First-principles data

According to SevenNet-0+D3(BJ) (machine-learned potential), ferroelectric LiNbO3 in R3c has a Voigt–Reuss–Hill shear modulus of 50.45 GPa, a Young's modulus (Voigt–Reuss–Hill average) of 130.3 GPa, an elastic stiffness constant C11 of 171.4 GPa, an elastic stiffness constant C12 of 65.94 GPa, an elastic stiffness constant C13 of 67.24 GPa and an elastic stiffness constant C33 of 193.4 GPa. Experiment gives LiNbO3 (R3c) a shear modulus of 66.2 GPa (trigonal, single crystal, 293 K, Hill average of single-crystal constants, adiabatic, resonance), a Young's modulus of 170 GPa, a C11 of 202 GPa (single crystal, 298 K), a C12 of 55 GPa (single crystal, 298 K), a C13 of 75 GPa (single crystal) and a C33 of 251.7 GPa (trigonal, single crystal, 293 K, ultrasonic).

According to DFT (PBEsol), BaSeO3 in P21/m has a Voigt–Reuss–Hill shear modulus of 25.51 GPa, a Young's modulus (Voigt–Reuss–Hill average) of 65.28 GPa, a Poisson's ratio (Voigt–Reuss–Hill average) of 0.280, an aggregate compressional wave velocity VP of 4.022 km s⁻¹ and a transverse acoustic velocity vT in polycrystalline form of 2.225 km s⁻¹.

At the MACE-MPA-0 (machine-learned potential) level, intermetallic ZrCu2Hg in #225 shows a Voigt–Reuss–Hill shear modulus of 48.42 GPa, a Young's modulus (Voigt–Reuss–Hill average) of 128.0 GPa, an elastic stiffness constant C11 of 150.6 GPa, an elastic stiffness constant C12 of 104.6 GPa, an elastic stiffness constant C44 of 79.25 GPa and a Poisson's ratio (Voigt–Reuss–Hill average) of 0.322.

At the RPBE level, cubic perovskite RbNiF3 shows a Voigt–Reuss–Hill shear modulus of 39.35 GPa, a Young's modulus (Voigt–Reuss–Hill average) of 99.21 GPa, a highest zone-center phonon frequency of the computed cell of 413.7 cm⁻¹, a max. atomic spin moment ms of 1.612 μB, a Poisson's ratio (Voigt–Reuss–Hill average) of 0.261 and an aggregate compressional wave velocity VP of 5.176 km s⁻¹.

According to PET-OMat-S+D3(BJ) (machine-learned potential), Mo3 S6 Se2 W1 in #187 has a Voigt–Reuss–Hill shear modulus of 37.61 GPa, a Young's modulus (Voigt–Reuss–Hill average) of 93.25 GPa, an elastic stiffness constant C11 of 208.6 GPa, an elastic stiffness constant C12 of 53.06 GPa, an elastic stiffness constant C13 of 14.09 GPa and an elastic stiffness constant C33 of 62.08 GPa.

According to MACE-MPA-0 (machine-learned potential), Hf3Ti3PtAl2 in Amm2 has a Voigt–Reuss–Hill shear modulus of 50.46 GPa and a Young's modulus (Voigt–Reuss–Hill average) of 134.2 GPa.

According to PET-MAD-S 1.6 (machine-learned potential), Lu4Bi3P in Pm-3m (on the lattice of Lu4Sb3P) has a Voigt–Reuss–Hill shear modulus of 45.39 GPa, a Young's modulus (Voigt–Reuss–Hill average) of 114.0 GPa, an elastic stiffness constant C11 of 196.7 GPa, an elastic stiffness constant C12 of 17.99 GPa, an elastic stiffness constant C44 of 27.79 GPa and a Poisson's ratio (Voigt–Reuss–Hill average) of 0.255.

At the PET-OMAD-S+D3(BJ) (machine-learned potential) level, Sb2 Te3 in #166 shows a Voigt–Reuss–Hill shear modulus of 21.03 GPa, a Young's modulus (Voigt–Reuss–Hill average) of 55.03 GPa, an elastic stiffness constant C11 of 76.06 GPa, an elastic stiffness constant C12 of 26.29 GPa, an elastic stiffness constant C13 of 41.03 GPa and an elastic stiffness constant C33 of 62.11 GPa. Experiment gives it a shear modulus of 18 GPa (polycrystal, 300 K, resonant ultrasound) and a Young's modulus of 45 GPa (polycrystal, 300 K, resonant ultrasound).